Calculated properties

- monoclinic Ga4La3Zn2 (C2/m): SevenNet-0 (machine-learned potential) bulk elastic modulus 56 GPa
- hexagonal BrN3O3Os (P6_3mc): PET-MAD-S 1.6+D3(BJ) (machine-learned potential) V/N 18.2 Å³/atom
- CdZrSi2O7 (C2): r2SCAN orientationally averaged effective hole mass (harmonic average) 2.154 m_e
- CuPt-ordered AsGa2P, pressure: 0.5 GPa: GW (G0W0 from PBE) calculated band-gap energy 1.86 eV; vs lab value: AsGa2P (alloy, F-43m) at ambient pressure: band gap = 2.0 eV (300 K)
- monoclinic InIrS4 (P2/m): r2SCAN electron effective mass m* 0.41 m_e
- tetragonal BaCdOSb2Sr2 (I4mm): LDA D(E) averaged from about 0.2 eV below to about 0.2 eV above E_F 0.247 states/eV per atom
- rhombohedral La2MgO6Zr (R-3): PBEsol lowest Γ-point phonon frequency excluding acoustic modes (imaginary reported as negative) -57.03 cm⁻¹, lowest photon energy hν with α ≥ 10 μm⁻¹ 4.673 eV, optical reflectivity at a wavelength of 589 nm 15.82 %, optical constant n at 589 nm 2.321, extinction coefficient κ (λ = 589 nm) 0.000, optical constant n at 193 nm 2.484
- rhombohedral F6OsPb (R-3): PBEsol D(E) averaged from about 0.2 eV below to about 0.2 eV above E_F 0.890 states/eV per atom, electron spin polarization in an energy window around E_F -100 %, elastic constant C11 51.42 GPa, elastic constant C12 34.97 GPa, elastic constant C13 23.41 GPa, elastic constant C33 106.2 GPa